Calculated properties

Calculations on Hg2Ag3 (C2/m, monoclinic) with DFT (LDA) (remark: doubtful: it includes the strain energy of another functional's geometry) yield an E_f of -0.01 eV per atom. With rVV10, we obtain for Pb2CdI6 (P-31m, trigonal) (-2.25% biaxial strain in the (0001) plane, other dimensions held) a computed Eg of 1.69 eV. Calculations on Sr4SnTe5 (R-3m, rhombohedral) with PET-MAD-S 1.6 (machine-learned potential) (remark: without LO-TO splitting) yield a maximum zone-center phonon frequency (no LO-TO splitting) of 165 cm⁻¹. With DFT (PBEsol), we obtain for SrCuSn (P63/mmc, hexagonal) a bulk modulus B of 47 GPa. With PBEsol+DMFT, we obtain for HfTi2Te6 (P-31m, trigonal) a largest persistent d-electron local moment in the paramagnet of 0.124 μB, a maximum instantaneous local moment of a d shell of 1.532 μB and a quasiparticle mass renormalisation of 1.127. With DFT (r2SCAN), we obtain for CdSnPAs (I212121, orthorhombic) (+1% biaxial strain in the (100) plane) a cell length a of 5.930 Å, a b-axis length of 6.122 Å, a lattice constant c of 11.95 Å, a D_calc of 5.161 g/cc, an average nearest-neighbour interatomic distance of 2.575 Å and a shortest center-to-vertex distance in the P coordination polyhedron of 2.547 Å. With HSE12+SOC, we obtain for YRu2GeSi (I4mm, tetragonal) (+3% biaxial strain in the (001) plane, other dimensions held) a strain energy Es of 36.30 meV/atom and an average in-plane stress (σxx + σyy)/2 (tensile > 0) of 10.80 GPa. With GFN1-xTB (tight binding), we obtain for ordered Ga0.5Al0.5As (P3m1, trigonal) (+0.5% biaxial strain in the (0001) plane) a V/N of 23.0 Å³ per atom. Calculations on D019 Ti3In (P63/mmc, hexagonal) with DFT (r2SCAN) yield a V/N of 18.0 Å³ per atom. Calculations on CaAlGa3O7 (P1, triclinic) (-1% uniaxial strain along [010]) with DD-RSH-CAM yield a computed Eg of 6.98 eV. Calculations on Hf5Te (C2/m, monoclinic) with GAM yield a V/N of 22.3 Å³ per atom. Calculations on K2SrTa2O7 (I4/mmm, tetragonal) (at 3 GPa) with DFT (r2SCAN) (remark: without LO-TO splitting) yield a maximum zone-center phonon frequency (no LO-TO splitting) of 825 cm⁻¹. Calculations on CsAuTeSe2 (C2/c) with r2SCAN+D3(BJ)-ATM yield an E_f of -0.57 eV per atom. Calculations on CrNi2Pd (P4/mmm, tetragonal) with optB88-vdW yield a magnetization M of 0.56 μB per atom. Calculations on TiMnCoSn (F-43m, cubic) (-1.5% biaxial strain in the (001) plane) with LAK yield a strain energy Es of 7.687 meV/atom and an average in-plane stress (σxx + σyy)/2 (tensile > 0) of -5.842 GPa. With WC, we obtain for PdAu3Zn4 (P4/mmm, tetragonal) an electronic density of states near the Fermi level (within about 0.2 eV) of 0.267 states/eV per atom. With DFT (PBEsol), we obtain for Ti2V (Cmcm, orthorhombic) an electronic density of states near the Fermi level (within about 0.2 eV) of 1.356 states/eV per atom. Measurements on AgAlO2 (P63/mmc) at ambient pressure find a volume of 11.09 Å³/atom (diffraction). Calculations on alpha-silver aluminate (at 3 GPa) with DFT (r2SCAN) yield a V/N of 10.8 Å³ per atom. With MS0, we obtain for Zr2ZnIn (Cmmm, orthorhombic) a V/N of 20.1 Å³ per atom. With DFT (r2SCAN), we obtain for Tl3In2Cl2Br3 (Cm, monoclinic) (-2.4% biaxial strain in the (001) plane) (remark: without LO-TO splitting) a maximum zone-center phonon frequency (no LO-TO splitting) of 129 cm⁻¹. Calculations on TiPtSi (P63mc, hexagonal) with DFT (PBEsol) yield an electronic density of states near the Fermi level (within about 0.2 eV) of 0.336 states/eV per atom, an arithmetic mean of the Voigt and Reuss shear moduli of 75.71 GPa, a polycrystalline Young's modulus (Hill) of 198.8 GPa, a ΔE relative to Pnma of 91.74 meV/atom, a Voigt-Reuss-Hill Poisson ratio ν_VRH of 0.313 and an isotropic aggregate VP of 5.277 km s⁻¹. Calculations on CuPt4 (I4/m, tetragonal) (-1.6% biaxial strain in the (001) plane) with hybrid DFT (HSE06) (remark: without LO-TO splitting) yield a maximum zone-center phonon frequency (no LO-TO splitting) of 192 cm⁻¹. With PET-MAD-S 1.6 (machine-learned potential), we obtain for pentacopper silicide (P-62m, hexagonal) (-3% uniaxial strain along [11-20], other dimensions held) a strain energy Es of 8.099 meV/atom and a uniaxial normal stress (compression negative) of -7.828 GPa. With DFT (r2SCAN), we obtain for SrAlF6 (Fm-3m) (+2.4% biaxial strain in the (001) plane) (remark: without LO-TO splitting) a maximum zone-center phonon frequency (no LO-TO splitting) of 608 cm⁻¹. With DFT (r2SCAN), we obtain for antifluorite sodium oxide a Tr(κL)/3 at 300 K of 11.10 W m⁻¹ K⁻¹ and a κl,avg (300 K, no isotope scattering) of 11.10 W m⁻¹ K⁻¹. With r2SCAN+rVV10, we obtain for Ni3In2Se2 (R-3m) (-0.75% biaxial strain in the (11-20) plane) a computed Eg of 0.00 eV. With hybrid DFT (HSE06), we obtain for CdSiN2 (I-42d, tetragonal) a D_calc of 5.973 g/cc, an average nearest-neighbour interatomic distance of 1.878 Å, a cell length a of 4.785 Å, a lattice constant c of 8.184 Å and a mean nearest-neighbour (NN) distance of silicon for a coordination number of 4 of 1.747 Å. With DFT (PBEsol), we obtain for HfPt2Cu (P4/mmm, tetragonal) an E_f of -0.73 eV per atom. Calculations on ZnAl2SnN4 (I-42m, tetragonal) with DFT (PBEsol) yield a V/N of 11.8 Å³ per atom. Calculations on Al4SiC4 (P63mc) with hybrid DFT (HSE06) yield a lowest optical phonon frequency at Γ (imaginary shown as negative) of 84.54 cm⁻¹. Calculations on LiBa2CuSb2 (P-6m2, hexagonal) with DFT (PBEsol) (remark: doubtful: the gap is so narrow that the bands may be inverted) yield a harmonic mean of the directional hole effective masses of 0.124 m_0. In experiments on unstrained ZnS (4H, P63mc), the band gap is 3.85 eV. Calculations on 4H-zinc sulfide (P63mc, hexagonal) (-2% uniaxial strain along [11-20]) with MVS yield a computed Eg of 3.34 eV.